Simulation summary

Ti(CH<sub>3</sub>)Cl<sub>3</sub>* + AlH<sub>3</sub>* -> Ti(CH<sub>3</sub>)Cl<sub>2</sub>* + AlH<sub>3</sub>Cl* on γ-TiAl(110) with Al termination by rev-vdW-DF2 => titanium-chlorine distance in the activated complex (bond being broken) 3.57 angstrom, Cl-Al bond length in the transition state (forming bond) 2.36 angstrom, magnitude of the imaginary vibrational wavenumber at the saddle point, slab kept rigid 123 cm-1, net Bader charge of the adsorbate at the transition state -2.19 e, ΔZPE‡ (forward) 0.01 eV
amorphous InGaZnO4 (cooled at 3 K/ps), Ga atom (bonded to 4 O; to 5 O without the defect; 3.74 Å from the defect) at an O vacancy holding one H (charge +1; as H on metal; the missing O was bonded to 2 Ga and 2 Zn; nearest metals Zn at 1.6 Å, Zn at 2.2 Å, Ga at 2.3 Å, Ga at 2.6 Å and Ga at 3.5 Å) by DFT (r2SCAN) (remark: not checked against measurements; a learned potential made the glass; without the cell's charged background, about 0.2 eV higher per unit of positive charge; with the core hole its sign may differ) => initial-state chemical shift of the Ga 1s binding energy from its mean in the defect-free film -0.10 eV, initial-state contribution to the Ga 1s binding energy shift, referenced to the same atom with no defect present -0.14 eV
N on O's site in amorphous In-Ga-Zn oxide (In:Ga:Zn = 5:1:3), at an O site originally bonded to Zn at 2.06 Å, In at 2.09 Å, In at 2.12 Å, In at 2.46 Å by DD-PBE0 (remark: a learned potential made the glass; not checked against measurements, and a related check on crystals missed; a single hole may be bound too weakly; one site in one model) => effective U parameter (correlation energy) 0.34 eV
Cl-covered W(110) (3.5 Cl atoms per nm² on the terrace), etch step *WCl + *Cl → WCl2(g) (the W is an adatom, and takes Cl from the terrace), 1.13 nm² cell by r²SCAN+rVV10 (remark: the open-shell product is less sure) => zero-point energy correction to the reaction energy, products separated -0.04 eV
Ge(001) surface with a 2×1 surface unit cell and H termination, reaction PH3(g) + H* → PH2* + H2(g) (exchange with a surface group; the two bonds swap partners) at a surface Ge atom, 2.56 nm² cell by RPBE//r²SCAN+rVV10 (remark: not checked against measurements) => reactant adsorption energy (negative if bound) 0.20 eV, reaction energy after desorption of the gaseous product, relative to the separated reactants -0.13 eV, energy of the adsorbed products relative to the separated reactants, before desorption -0.09 eV, product desorption energy -0.05 eV
Pd<sub>5</sub>Ca (#191) by DFT (r2SCAN) => cell length a 5.295 angstrom, c-axis lattice parameter 4.424 angstrom; vs experiment: a = 5.147, c = 4.224 Å (diffraction)
Si(100)-(2×1), with one Cl on each dimer atom, etch step (*Ge)2SiCl2 + Cl(g) → (*Ge)SiCl3 + *Ge• (Cl• breaking the Si-Ge back bond, from the Si side; once the site has reacted with 1 Cl2; Ge in place of two of the site's Si neighbours), 1.18 nm² cell by HSE06-D3(BJ)//r²SCAN+rVV10 with a CCSD(T) cluster correction (remark: this method missed its lab check on barriers; includes the strain of a crowded layer; semilocal DFT tends to lower or remove radicals' barriers; the path was followed in a higher electronic state; the saddle may be that of another motion) => activation barrier relative to the adsorbed state 0.07 eV, reverse barrier 2.41 eV
gas-phase reaction Al(CH3)I2 → AlI + CH3I by transition-state theory on r²SCAN-D4//PBE0-D3(BJ) with Lindemann falloff (remark: the same calculation in ωB97M-V missed its lab check on main-group rates; the program warned about an electronic state) => log10 k (s⁻¹) at 300 °C in 100 Pa N<sub>2</sub> -19.7
gas-phase reaction Zr(CH3O)(MeCp)2(CH3) → Zr(HCHO)(MeCp)2 + CH4 by r²SCAN-D4//PBE0-D3(BJ) (remark: not checked against measurements) => Δ<sub>r</sub>H(298 K) 77.4 kJ mol⁻¹
CH<sub>3</sub>NCH<sub>2</sub> adsorbed on the Cu (111) facet by detailed balance with unit sticking on optB88-vdW//rev-vdW-DF2 (remark: the same calculation in rev-vdW-DF2 missed its lab check on binding energies) => log₁₀ of the desorption rate coefficient in s⁻¹ at 200 °C 8.4, log₁₀ of the desorption rate coefficient in s⁻¹ at 300 °C 9.7, log₁₀ of the desorption rate coefficient in s⁻¹ at 400 °C 10.6
the gas-phase dissociation SiFBr → SiF + Br by r²SCAN-D4//ωB97X-D3(BJ) (remark: not checked against measurements) => bond dissociation energy (BDE) at 0 K 3.98 eV
Mo(110): cyclo[C(CH)CHCHCHCHCH]* → cyclo[C(C)CHCHCHCHCH]* + H* by harmonic transition-state theory on RPBE//rev-vdW-DF2 => log10 k<sub>fwd</sub> (s⁻¹) at 200 °C 7.7, log10 k<sub>fwd</sub> (s⁻¹) at 300 °C 8.7, log10 k<sub>fwd</sub> (s⁻¹) at 400 °C 9.4, 300 °C reverse rate constant per site at unit coverages, log10(k/s⁻¹) 5.8
bond-switch-generated a-SiO<sub>2</sub> of normal density, one CO molecule, at one cell's bottleneck, in a ring of 7 Si and 7 O atoms, centred 2.18 Å from the nearest atom of the undisturbed glass, closest contact C to O 2.46 Å by transition-state theory on r²SCAN+rVV10 (remark: not checked against measurements; the glass is a bond-switching model; uncertain by an order of magnitude or more; a real film may be far more permeable) => common logarithm of that cell's permeation coefficient in mol/(m s Pa) for a dilute gas at 25 °C -32.1, common logarithm of that cell's permeation coefficient in mol/(m s Pa) for a dilute gas at 200 °C -26.0, common logarithm of that cell's permeation coefficient in mol/(m s Pa) for a dilute gas at 400 °C -22.8, common logarithm of that cell's permeation coefficient in mol/(m s Pa) for a dilute gas at 900 °C -19.5
aqueous Si(OH)<sub>2</sub>F-OSi(OH)<sub>3</sub> + HF + H<sub>3</sub>O⁺ reaction (Si–O cleavage, SiO<sub>2</sub> cluster model), 3 further explicit waters, etchant at 1 mol/L, its parts already together, associative path by ωB97M-V/C-PCM//B3LYP-D4 (remark: this method missed its lab check; the change with temperature is unreliable) => per-bond log10 TST rate (rate in s⁻¹) for 1 M preassociated etchant at T = 80 °C 4.6
gaseous MoCl3(NH2), name: amidotrichloromolybdenum by CCSD(T)//ωB97X-D3(BJ) (remark: not checked against measurements) => ionisation energy (vertical) 8.20 eV, IP_ad 7.97 eV, adiabatic electron affinity (EA_a) 2.45 eV, vertical detachment energy (VDE) of the anion 3.30 eV
a-In-Zn-O (In:Zn = 1:5) containing an O_i defect, mean over sites by HISS (remark: a learned potential made the glass; not checked against measurements, and a related check on crystals missed) => transition level (0/-2) below E<sub>c</sub> 1.15 eV, transition level (0/-2) above E<sub>v</sub> 1.77 eV
gas-phase protolysis Ir(EtCp)(chd) + CH3OH → Ir(CH3O)(chd) + EtCpH, EtCpH: 1-ethylcyclopentadiene, chd: 1,3-cyclohexadiene by ωB97M-V//ωB97X-D3(BJ) (remark: this method missed its lab check on activation energies; the saddle lies below the separated products; part of the path wasn't followed, so the barrier may be higher) => enthalpy barrier at 298 K with respect to the free reactants on the singlet potential energy surface 147.9 kJ mol⁻¹
amorphous indium gallium zinc oxide with an atomic ratio of In:Ga:Zn = 2:1:1, O atom (bonded to 2 In and 1 Ga; 3.91 Å from the defect) at an O vacancy (charge 0; the missing O was bonded to 3 In; nearest metals In at 1.7 Å, In at 1.9 Å, In at 2.3 Å, In at 3.1 Å and Ga at 3.3 Å) by DFT (r2SCAN) (remark: such values missed their lab check; a learned potential made the glass) => NQCC C_Q for ¹⁷O 3.89 MHz, electric field gradient asymmetry parameter 0.70
diamond (carbon), W on a lattice site, neutral, 2 unpaired electrons, 1e20 defects/cm³ by HSE06 (partly with r²SCAN force constants) + T-matrix and Boltzmann transport (remark: the same calculation in r2SCAN missed its lab check; leaves out scattering by the defect's spin or reorientation; from a small supercell, whose images affect the defect strongly) => lattice thermal conductivity at 300 K with defect scattering from the mass difference only 524 W/mK, LTC at 300 K with the defect modelled solely by changes in interatomic force constants 766 W/mK
elementary step CH<sub>3</sub>C(C)CHC(CH<sub>3</sub>)CH<sub>2</sub>O* + O* → CH<sub>3</sub>C(C)CHC(CH<sub>3</sub>)CHO* + OH* on Ru(0001) by harmonic transition-state theory on r²SCAN+rVV10//rev-vdW-DF2 (remark: the same calculation in rev-vdW-DF2 missed its lab check on barriers) => log10 of the forward rate coefficient in s⁻¹ per surface site at 200 °C, for unit coverages of the reactants -5.1, log10 of the forward rate coefficient in s⁻¹ per surface site at 300 °C, for unit coverages of the reactants -1.8, log10 of the forward rate coefficient in s⁻¹ per surface site at 400 °C, for unit coverages of the reactants 0.5, 300 °C reverse rate constant per site at unit coverages, log10(k/s⁻¹) 0.3
Co (Fm-3m), B trapped at a vacancy, ferromagnetic by r²SCAN on rescaled RPBE geometries (remark: not checked against measurements; this functional tends to overestimate metals' moments) => log10 of the vacancy concentration per host atom required to trap 50% of the B at 100 °C -24.1, log10 of the vacancy concentration per host atom required to trap 50% of the B at 400 °C -14.3, log10 of the vacancy concentration per host atom required to trap 50% of the B at 800 °C -9.8
zinc blende AlN with Mg on 8.33% of the cation sites and Ta on 4.17% of the cation sites, stress-free, one quasi-random Al42Mg4Ta2N48 cell by r²SCAN+rVV10 (remark: not checked against measurements) => cell length a 4.413 angstrom
gas-phase reaction BiEt → Bi + Et by a collision-limit estimate on PBE0-D3(BJ) (remark: not checked against measurements) => upper limit of log10 k∞ (k∞ in s⁻¹) at 200 °C -0.1, upper limit of log10 k∞ (k∞ in s⁻¹) at 300 °C 2.8, upper limit of log10 k∞ (k∞ in s⁻¹) at 400 °C 4.8
gaseous PdS, name: palladium monosulfide by ωB97M-V//ωB97X-D3(BJ) (remark: the singlet is spin-contaminated, so the true gap is probably about twice this) => ΔE(triplet → singlet) excluding zero-point energy 0.28 eV